With HISS, we obtain for a Bi_{Sb} center in tetragonal Sc₂Y₂CSb₂ in I4/mmm (site fraction 1/10) an electronic DOS in a window of about ±0.4 eV centered on the Fermi energy of 0.599 states/eV per atom.
Calculations on the (100) surface of orthorhombic CdCa₂As₂ in Cmc2₁ (film 8.6 angstroms in thickness) with HSE06 yield a calculated lowest direct band-gap energy E_dir of 1.071 eV. As measured, bulk CdCa2As2 (Cmc21) has a band gap of 1.0 eV (UV/vis absorption).
With PBEsol, we obtain for orthorhombic NiPt₃ in Pmmm an electronic DOS in a window of about ±0.2 eV centered on the Fermi energy of 1.798 states/eV per atom, a Fermi velocity averaged over the Fermi surface of 2.744 10⁵ m/s, a near-E_F spin polarization of -22.46 % and a maximum atom-resolved spin moment of 0.575 μB.
Calculations on tetragonal CuCo₂Zr₃ in P4/mmm with MACE-MPA-0 (machine-learned potential) yield a Hill-averaged shear modulus G_H of 27.29 GPa, an aggregate Young's modulus Y (VRH) of 76.07 GPa, an elastic stiffness coefficient c11 of 153.3 GPa, an elastic stiffness coefficient c12 of 98.73 GPa, an elastic stiffness coefficient c13 of 101.6 GPa and an elastic stiffness coefficient c33 of 166.7 GPa.
With PET-MAD-S 1.6 (machine-learned potential), we obtain for a V_{Ge}[0] center in monoclinic In₂Ag₂GeSe₆ in Cc (44-atom supercell, referenced to the pure elements) a defect formation energy of 2.5 eV.
Calculations on a Ca_{Au}[0] center in orthorhombic AuPtCa₂ in Amm2 (periodic cell with 24 atoms) with HISS yield an electronic DOS in a window of about ±0.4 eV centered on the Fermi energy of 0.340 states/eV per atom.
With r2SCAN, we obtain for a neutral Nb-on-Fe antisite in LiNbFeSn in F-43m (32-atom cell) (remark: doubtful: the moment doesn't fit the electron count, so bands are partly filled on this k-mesh) a cell spin magnetic moment of 2.407 μB and a maximum atom-resolved spin moment of 1.418 μB.
With PBEsol+DMFT, we obtain for tetragonal Sn₂Co in I4/mcm a largest persistent d-electron local moment in the paramagnet of 0.180 μB and an instantaneous d-shell moment (maximum over sites) of 1.392 μB.
With LDA, we obtain for the (101̄0) surface of trigonal NiPtCo₂Fe₂ in P3̄m1 (film 14.0 angstroms in thickness) a workfunction of 4.3 eV.
Calculations on the (100) surface of orthorhombic In₄TlI₅ in Immm (film 7.2 angstroms in thickness) with HSE06 yield a calculated lowest direct band-gap energy E_dir of 1.830 eV.
Calculations on a V_{Ga}[0] center (site 1 of 5) in tetragonal Ga₁₂AgY₃ in P4/mmm (32-atom supercell, referenced to the pure elements) with SevenNet-l3i5 (machine-learned potential) yield a defect formation energy of 0.6 eV.
Calculations on a V_{F}[0] center in cubic PdTlF₃ in Pm3̄m (periodic cell with 40 atoms) with r2SCAN yield an electronic DOS in a window of about ±0.4 eV centered on the Fermi energy of 0.288 states/eV per atom.
With PBEsol, we obtain for the (112̄0) surface of hexagonal InScS₂ in P6₃/mmc (film 7.3 angstroms in thickness) a surface formation energy of 0.6 J/m^2.
Calculations on orthorhombic Pb₇CaSe₈ in Fmm2 (near pair) with optPBE-vdW yield a calculated largest energy gap near the Fermi level of 0.588 eV and a calculated ε(lowest unoccupied) − ε(highest occupied) of 0.588 eV.
Calculations on a V_{Pd}[0] center (11-fold site) in tetragonal Pd₅MnAs in P4/mmm (28-atom supercell, referenced to the pure elements) with MS-B86bl (remark: doubtful: it includes the strain energy of another functional's geometry) yield a defect formation energy of 1.5 eV.
With HSE06, we obtain for Rh3GeBi2 in Cmc21 an electronic DOS in a window of about ±0.4 eV centered on the Fermi energy of 0.415 states/eV per atom.
Calculations on ZrTiTe6 in P-1 with HSE06+D3(BJ) (remark: doubtful: it includes the strain energy of another functional's geometry) yield a formation energy referenced to the P21/m phases of ZrTe₃ and TiTe₃ of 10.53 meV/atom.
Calculations on a V_{P}[0] center (site 3 of 7) in monoclinic AlIn₇P₇As in Pm (32-atom supercell, referenced to the pure elements) with MACE-MPA-0 (machine-learned potential) yield a defect formation energy of 2.1 eV.
With r2SCAN, we obtain for a Fe_{Zr} center (8-fold site) in D88 Zr₅Si₃ (site fraction 1/20) an electronic DOS in a window of about ±0.4 eV centered on the Fermi energy of 0.490 states/eV per atom, a near-E_F spin polarization of -1.19 %, a cell spin magnetic moment of 3.618 μB and a maximum atom-resolved spin moment of 2.872 μB.
Calculations on a sheet of GeTiSe3 in R-3 (1 layer) with LDA yield a workfunction of 4.9 eV.
With HISS, we obtain for the (100) surface of tetragonal Bi₄Y₅Se in I4/m (film 19.4 angstroms in thickness) a calculated E_gap of 0.0 eV.
With PBEsol, we obtain for Cu substituting for Be in Fr2BeSe2 in Ibam (1 in 6) a substitution energy E_sub of 1.6 eV.
With r2SCAN+SOC, we obtain for Ba3Al5 in P63/mmc an electronic DOS in a window of about ±0.4 eV centered on the Fermi energy of 0.428 states/eV per atom.
With r2SCAN-L, we obtain for a two-dimensional (2D) nanosheet of monoclinic TaHf₂Se₆ in C2/m (1 ML) (remark: doubtful: it includes the strain energy of another functional's geometry) a heat of formation of -1.2 eV atom⁻¹.
With r2SCAN, we obtain for hexagonal YCaS₂ in P6₃/mmc a unit-cell edge length a of 3.908 Å and a c of 13.36 Å.
Calculations on tetragonal MgRbSb in P4/nmm with PET-OMAD-S (machine-learned potential) (remark: without LO-TO splitting) yield a top zone-centre optical mode of 251 cm-1.
With r2SCAN, we obtain for monoclinic InAlGa₂As₃Sb in Cm a volumetric mass density of 5.074 g cm⁻³, a mean nearest-neighbour (NN) spacing of 2.522 Å, a mean nearest-neighbour (NN) distance of aluminum for a coordination number of 4 of 2.523 Å and a mean nearest-neighbour (NN) distance of indium for a coordination number of 4 of 2.653 Å.
With PBEsol, we obtain for bromine on the tungsten site in WAlO$_4$ in No. 65 (substitution level 1/4) (remark: doubtful: the average over energy may be far from the value at the Fermi level itself, and can even change the other way) an electronic DOS in a window of about ±0.4 eV centered on the Fermi energy of 0.223 states/eV per atom.
Calculations on Cu substituting for Cr in Ti2CrIr2CoGa2 in P-4m2 (1 in 4) with PBEsol (remark: doubtful) yield an electronic DOS in a window of about ±0.4 eV centered on the Fermi energy of 0.529 states/eV per atom, a near-E_F spin polarization of 5.48 %, a cell spin magnetic moment of 6.409 μB and a maximum atom-resolved spin moment of 2.820 μB.
Calculations on the (101) surface of tetragonal CuNiMg₄ in P4/mcc (film 6.0 angstroms in thickness) with MACE-MPA-0 (machine-learned potential) yield a surface formation energy of 0.9 J/m^2.
Calculations on orthorhombic W₂S₂TeSe in Imm2 with r2SCAN+D3(BJ) yield a harmonic mean of the directional hole effective masses of 1.297 m0 and a formation energy referenced to the P6̄m2 phases of WSSe and WSTe of -1.404 meV/atom.
Calculations on the (110) surface of Heusler HfPd2Sn in Fm-3m (9.2 Å film) with r2SCAN+SOC (remark: doubtful: it includes the strain energy of another functional's geometry) yield a surface formation energy of 1.4 J/m^2.